Simulation summary

TiSn3Se8 (P2/m), +2.25% biaxial strain in the (100) plane / r2SCAN+D3(BJ) / average volume per atom 25.9 Å³ per atom
Al₂CuNi (P4/mmm), +4.5% biaxial strain parallel to (001) / PET-OMAD-S (machine-learned potential) / average volume per atom 12.7 Å³ per atom
ZnCdSSe (P3m1), -0.5% biaxial strain parallel to (0001) / PET-OMat-S (machine-learned potential) / average volume per atom 24.7 Å³ per atom
Al₄C₂Sn (R3m), external pressure of 8 GPa / PBE+D3(BJ) / average volume per atom 14.1 Å³ per atom
4H-germanium, +1.5% biaxial strain parallel to (0001) / PBEsol / average volume per atom 23.3 Å³ per atom [experimental value: unstrained Ge (Fd-3m): volume = 22.63 Å³/atom (298 K, diffraction)]
FeNiB2 (I-4m2), -1.5% biaxial strain in the (110) plane / MACE-MPA-0 (machine-learned potential) / average volume per atom 7.6 Å³ per atom
HfGeSi2S8 (P3m1) / PBE / average volume per atom 42.3 Å³ per atom
Sn₂PbBaO₆ (P4/mmm), uniaxially strained by +1.6% along [110] / r2SCAN+rVV10 / average volume per atom 13.8 Å³ per atom
alpha-quartz silica / non-SCC DFTB (tight binding) / average volume per atom 12.3 Å³ per atom [experimental value: volume = 12.54 Å³/atom (diffraction)]
hafnium silicate (HfSiO₄) (P2₁) / PBEsol / average volume per atom 9.8 Å³ per atom [experimental value: HfSiO4 (I41/amd): volume = 10.73 Å³/atom (diffraction)]
TiLi₄S₄ (I-42m) / MACE-MPA-0 (machine-learned potential) / average volume per atom 21.3 Å³ per atom
WNbS₄ (Cm), +1.2% biaxial strain parallel to (100) / PBE+D3(BJ) / average volume per atom 18.1 Å³ per atom
Cs2CaSnBr6 (P4/mmm) / SevenNet-l3i5 (machine-learned potential) / average volume per atom 39.9 Å³ per atom
AgAu2N (P4/mmm), +0.5% biaxial strain in the (001) plane / PET-OMat-S (machine-learned potential) / average volume per atom 20.5 Å³ per atom
Ge₃Si₃N₈ (R3), uniaxially strained by -1.2% along [0001] / PBEsol / average volume per atom 10.4 Å³ per atom
WTiGe (P-62m), external pressure of 3 GPa / PBE / average volume per atom 15.7 Å³ per atom
indium phosphide (InP), +1.2% biaxial strain parallel to (001) / PBEsol / average volume per atom 25.6 Å³ per atom [experimental value: unstrained InP (F-43m): volume = 25.27 Å³/atom (diffraction)]
ZrSi₂N₄ (P2₁/m) / GFN1-xTB (tight binding) / average volume per atom 12.8 Å³ per atom
B1 scandium nitride, uniaxially strained by -1.6% along [110] / PBEsol / average volume per atom 11.0 Å³ per atom [experimental value: unstrained ScN (Fm-3m): volume = 10.94 Å³/atom (diffraction)]
GeZr2O6 (I4/mmm) / SevenNet-0 (machine-learned potential) / average volume per atom 10.8 Å³ per atom
InScGeSiO₇ (P1) / LDA / average volume per atom 11.9 Å³ per atom
rhombohedral aluminum carbide (R-3m) / PBE / average volume per atom 11.7 Å³ per atom [experimental value: volume = 11.42 Å³/atom (diffraction)]
Cd₃S₂Se (P-3m1) / PET-OMAD-S (machine-learned potential) / average volume per atom 20.6 Å³ per atom
LuYSi₂O₇ (C2), uniaxially strained by +0.75% along [010] / MACE-MPA-0 (machine-learned potential) / average volume per atom 13.1 Å³ per atom
V₅CN₄ (R-3m), -1% biaxial strain parallel to (11-20) / r2SCAN / average volume per atom 8.6 Å³ per atom
MgB₂Ge₂ (Pnnm) / PBE / average volume per atom 16.4 Å³ per atom
spinel cadmium chromium sulfide (Fd-3m), ferromagnetic / PBEsol / average volume per atom 18.7 Å³ per atom [experimental value: CdCr2S4 (Fd-3m): volume = 19.05 Å³/atom (diffraction)]
AlInPSb (R3m) / PBE / average volume per atom 22.6 Å³ per atom
AlBN₂ (P-6m2) / PBE+D3(BJ) / average volume per atom 12.2 Å³ per atom
cubic MoZnSr₂O₆, external pressure of 4.5 GPa / PET-OMat-S (machine-learned potential) / average volume per atom 12.5 Å³ per atom [experimental value: MoZnSr2O6 (I4/m) at ambient pressure: volume = 12.46 Å³/atom (diffraction)]
CsSbO₂ (C2/c) / SevenNet-0 (machine-learned potential) / average volume per atom 25.2 Å³ per atom
GaBAs₂ (P-4m2) / PBE / average volume per atom 18.5 Å³ per atom